When NbMoGe2Si2 (No. 6) (ε_biax = +0.75% in the (001) plane) is calculated with r2SCAN, the lattice parameter a is 6.347 angstrom, the unit-cell parameter b is 3.416 angstrom, the unit-cell parameter c is 8.689 angstrom, the crystal density is 6.880 g/cm3, the avg. NN distance rNN is 2.567 angstrom and the shortest bond length from Mo to its first coordination sphere is 2.549 angstrom.

We ran rev-vdW-DF2 on Ge2Y2Te5 (P-3m1) (-1.5% uniaxial strain along [1-100]) and found that its lattice parameter a is 4.252 angstrom, its unit-cell parameter c is 17.47 angstrom, its crystal density is 5.782 g/cm3, its avg. NN distance rNN is 2.979 angstrom, its shortest bond length from Y to its first coordination sphere is 2.959 angstrom and its distance from Y to its farthest first-shell neighbor is 3.210 angstrom.

We ran LDA on η2-AlCu (-1.2% uniaxial strain parallel to [001]) and found that its lattice parameter a is 11.81 angstrom, its unit-cell parameter b is 4.026 angstrom, its unit-cell parameter c is 6.686 angstrom, its crystal density is 5.735 g/cm3, its avg. NN distance rNN is 2.412 angstrom and its shortest bond length from Cu to its first coordination sphere is 2.352 angstrom. Experiment gives unstrained AlCu (η, C2/m) a density of 5.31 g/cm³.

We ran PBE on IrPd2NiGe2 (No. 115) and found that its lattice parameter a is 3.728 angstrom, its unit-cell parameter c is 6.431 angstrom, its crystal density is 11.32 g/cm3, its avg. NN distance rNN is 2.453 angstrom, its shortest bond length from Ge to its first coordination sphere is 2.452 angstrom and its distance from Ge to its farthest first-shell neighbor is 2.751 angstrom.

We ran PBE on hcp Ag (P63/mmc) (-0.75% biaxial strain in the (0001) plane) and found that its lattice parameter a is 2.911 angstrom, its unit-cell parameter c is 4.835 angstrom, its crystal density is 10.09 g/cm3, its avg. NN distance rNN is 2.911 angstrom, its shortest bond length from Ag to its first coordination sphere is 2.911 angstrom and its distance from Ag to its farthest first-shell neighbor is 2.944 angstrom. As measured, unstrained Ag (Fm-3m) has a density of 10.5 g/cm³ (bulk). As measured, unstrained Ag (P63/mmc) has a = 2.93, c = 4.79 Å (diffraction).

When TaWSSe3 (P3m1) is calculated with PBE+D3(BJ), the lattice parameter a is 3.323 angstrom, the unit-cell parameter c is 12.52 angstrom, the crystal density is 8.793 g/cm3, the avg. NN distance rNN is 2.522 angstrom, the shortest bond length from Se to its first coordination sphere is 2.543 angstrom and the distance from Se to its farthest first-shell neighbor is 2.588 angstrom.

When Al2NP (R3m) (Pm order with 50% unlike pairs) is calculated with PBEsol, the lattice parameter a is 3.522 angstrom, the unit-cell parameter c is 16.95 angstrom, the crystal density is 2.747 g/cm3 and the avg. NN distance rNN is 2.027 angstrom.

When L1₁-ordered PtCu is calculated with PBE, the lattice parameter a is 2.740 angstrom, the unit-cell parameter c is 12.96 angstrom, the crystal density is 15.29 g/cm3 and the avg. NN distance rNN is 2.677 angstrom. As measured, it has a = 2.7, c = 12.9 Å (L1_1 (rhombohedral, ordered)). As measured, PtCu (hongshiite, R-3m) has a density of 15.63 g/cm³.

We ran r2SCAN on a sheet of NbSe2 and found that its lattice parameter a is 3.480 angstrom, its avg. NN distance rNN is 2.606 angstrom, its out-of-plane distance between the outermost atoms is 3.320 angstrom, its shortest bond length from Se to its first coordination sphere is 2.606 angstrom and its distance from Se to its farthest first-shell neighbor is 2.606 angstrom.

We ran PBE on TaNb4N5 (No. 166) and found that its lattice parameter a is 3.128 angstrom, its unit-cell parameter c is 38.27 angstrom, its crystal density is 9.566 g/cm3 and its avg. NN distance rNN is 2.201 angstrom.

When TiTaWCo9 (No. 156) (+1.2% uniaxial strain parallel to [0001]) is calculated with r2SCAN, the lattice parameter a is 5.033 angstrom, the unit-cell parameter c is 6.253 angstrom, the crystal density is 11.41 g/cm3, the avg. NN distance rNN is 2.506 angstrom, the shortest bond length from Co to its first coordination sphere is 2.497 angstrom and the distance from Co to its farthest first-shell neighbor is 2.564 angstrom.

When CrMnO4 (P21/m) is calculated with PBEsol, the lattice parameter a is 4.628 angstrom, the unit-cell parameter b is 2.871 angstrom, the unit-cell parameter c is 9.117 angstrom, the crystal density is 4.689 g/cm3, the avg. NN distance rNN is 1.879 angstrom and the conventional unit-cell parameter β is 91.40 degrees.